Simulation summary

According to r2SCAN+rVV10, Sm6Ge3Se14 in P3 has a lattice thermal conductivity along the most conductive direction at 300 K (BTE, r2SCAN) of 1.27 W/m-K. At the hybrid DFT (HSE06) level, ordered ZnSe₀.₅S₀.₅ in P4̄m2 shows a HSE06 BTE lattice thermal conductivity κL in the best-conducting direction at 300 K of 19.45 W/m-K. At the DFT (r2SCAN) level, SmGaO3 in Pnma shows a formation enthalpy of -2.97 eV/atom. At the DFT (r2SCAN) level, ZrPtSi in Pnma shows a bulk elastic modulus of 196 GPa. At the DFT (r2SCAN) level, Zn₃Ta₂O₈ in C2/c shows a crystal density of 7.16 g/cm3, an energy above the convex hull of competing phases of -1 meV atom⁻¹ and an E_coh of 5.75 eV/atom. At the DFT (r2SCAN) level, the (100) surface of Ca₂PbGe₂ in P4/mbm shows a surface energy of 0.74 J m-2. When Fe2TiGa (Fm-3m) is measured, the volume is 12.54 Å³/atom (diffraction). According to revTPSS, Heusler Fe₂TiGa has a cell volume per atom of 11.9 Å³/atom. At the r2SCAN+rVV10 level, Ca7Bi3O2 in I4/mmm shows a formation enthalpy of -1.75 eV/atom. According to r2SCAN+rVV10, CdI2-type HfS₂ has a lattice thermal conductivity along the most conductive direction at 300 K (BTE, r2SCAN) of 18.95 W/m-K. At the r2SCAN+rVV10 level, Y₃GeTe₂ in Immm shows a magnetic moment per atom of 0.00 μB/atom. When NaInW2O8 (P2/c) is measured, the density is 7.14 g/cm³ (X-ray density, X-ray diffraction). According to PBE0, NaInW₂O₈ in P2/c has a calculated direct band gap of 5.64 eV, a bandgap calculated with spin–orbit coupling (SOC) of 5.59 eV, a crystal density of 7.06 g/cm3 and an energy above the convex hull of competing phases of -8 meV atom⁻¹. According to strained cells' stresses (r2SCAN+rVV10), Ga₄SnSb₂Te in I4̄ (temperature: 600, bands: hse06, carriers: electrons, doping: 19) has a longitudinal modulus M passed to AMSET of 92 GPa.